DFT results

Task: estimate the SevenNet-l3i5 (machine-learned potential) result for a two-dimensional crystal of Al4TeSeS2.
Answer: minimum optical phonon frequency ω_min at the Γ point (imaginary modes negative) 45.29 1/cm

Task: estimate the PET-MAD-S 1.6 (machine-learned potential) result for alpha-MoSi2 [I4/mmm].
Answer: minimum optical phonon frequency ω_min at the Γ point (imaginary modes negative) 271.8 1/cm

Q: What does rigid-ion Morse (force field) give for BaSr2Ti3O9 [P-3m1]?
A: The minimum optical phonon frequency ω_min at the Γ point (imaginary modes negative) is 122.6 1/cm.

Q: What does DFT (PBEsol) give for SrHfO3 [Cmcm]?
A: The minimum optical phonon frequency ω_min at the Γ point (imaginary modes negative) is -76.40 1/cm, the relative permittivity ε_r (electronic contribution, averaged over directions) is 4.440 and the direction-averaged n(0) is 2.107.

Task: estimate the DFT (PBEsol) result for Pb2SSe [R-3m] ((0001) in-plane biaxial strain of +1.5%).
Answer: minimum optical phonon frequency ω_min at the Γ point (imaginary modes negative) 42.72 1/cm

Task: estimate the DFT (PBEsol) result for RuCo2PdSi8 [Pmmm].
Answer: minimum optical phonon frequency ω_min at the Γ point (imaginary modes negative) 84.42 1/cm

Task: estimate the PET-OMAD-S (machine-learned potential) result for LuH2Cl [P6/mmm] (on the lattice of YH2Cl).
Answer: minimum optical phonon frequency ω_min at the Γ point (imaginary modes negative) 47.98 1/cm

Task: estimate the PET-OMAD-S+D3(BJ) (machine-learned potential) result for Ga6Te2Se3S [Cm].
Answer: minimum optical phonon frequency ω_min at the Γ point (imaginary modes negative) 48.23 1/cm

Q: What does PET-OMat-S (machine-learned potential) give for La2RuAlO6 [P4/mmm]?
A: The minimum optical phonon frequency ω_min at the Γ point (imaginary modes negative) is -177.8 1/cm.

Task: estimate the PET-OMat-S (machine-learned potential) result for HfTiSi3Ge [Cm].
Answer: minimum optical phonon frequency ω_min at the Γ point (imaginary modes negative) 100.7 1/cm

Task: estimate the PET-MAD-S 1.6 (machine-learned potential) result for Cu6TaNbTe8 [P-42m].
Answer: minimum optical phonon frequency ω_min at the Γ point (imaginary modes negative) 32.51 1/cm

Q: What does GFN1-xTB (tight binding) give for Ge7C [P3m1]?
A: The minimum optical phonon frequency ω_min at the Γ point (imaginary modes negative) is 39.05 1/cm.

Task: estimate the r2SCAN meta-GGA result for NaCl-type CsI ((001) in-plane biaxial strain of +3%).
Answer: minimum optical phonon frequency ω_min at the Γ point (imaginary modes negative) 47.95 1/cm

Task: estimate the DFT-LDA result for 1T-TiSe2 [P-3m1].
Answer: minimum optical phonon frequency ω_min at the Γ point (imaginary modes negative) 144.0 1/cm

Q: What does SevenNet-l3i5 (machine-learned potential) give for a two-dimensional crystal of MoS2 (ε_biax = -0.8% in plane)?
A: The minimum optical phonon frequency ω_min at the Γ point (imaginary modes negative) is 246.1 1/cm.

Task: estimate the DFT (PBEsol) result for Al2PAs [R3m] ((0001) in-plane biaxial strain of -0.5%).
Answer: minimum optical phonon frequency ω_min at the Γ point (imaginary modes negative) 84.98 1/cm and relative permittivity ε_r (electronic contribution, averaged over directions) 8.884

Task: estimate the SevenNet-l3i5 (machine-learned potential) result for SiC [R-3m] (+0.8% uniaxial strain along [11-20]).
Answer: minimum optical phonon frequency ω_min at the Γ point (imaginary modes negative) 231.3 1/cm

Task: estimate the DFT (PBE) result for rhombohedral perovskite LaAlO3.
Answer: minimum optical phonon frequency ω_min at the Γ point (imaginary modes negative) 27.15 1/cm, relative permittivity ε_r (electronic contribution, averaged over directions) 4.704, direction-averaged n(0) 2.169 and double refraction (n_e − n_o) -0.021
Experiment gives it an electronic permittivity of 4.51 (perovskite, single crystal, FTIR reflectivity with factorized TO-LO fit) and a refractive index of 2 (at 1240 nm, spectroscopic ellipsometry).

Q: What does CHGNet 0.3.0 (machine-learned potential) give for a two-dimensional crystal of VTe2 (keeping the MoTe2 lattice)?
A: The minimum optical phonon frequency ω_min at the Γ point (imaginary modes negative) is 62.97 1/cm.

Task: estimate the PET-MAD-S 1.6+D3(BJ) (machine-learned potential) result for CdI2-type HfSe2.
Answer: minimum optical phonon frequency ω_min at the Γ point (imaginary modes negative) 111.5 1/cm

Task: estimate the MACE-MPA-0 (machine-learned potential) result for CoAgSi2 [Pmc21] (remark: doubtful: it relaxed to a cell whose proportions differ from the given one's by over 8%).
Answer: minimum optical phonon frequency ω_min at the Γ point (imaginary modes negative) 72.19 1/cm

Task: estimate the MACE-MPA-0 (machine-learned potential) result for NbZrO4 [P-4m2].
Answer: minimum optical phonon frequency ω_min at the Γ point (imaginary modes negative) 39.23 1/cm

Q: What does MACE-MPA-0 (machine-learned potential) give for AlScO3 [P3m1]?
A: The minimum optical phonon frequency ω_min at the Γ point (imaginary modes negative) is 126.8 1/cm.

Task: estimate the MACE-MPA-0 (machine-learned potential) result for SrAl2HfO6 [P4/mmm].
Answer: minimum optical phonon frequency ω_min at the Γ point (imaginary modes negative) -180.2 1/cm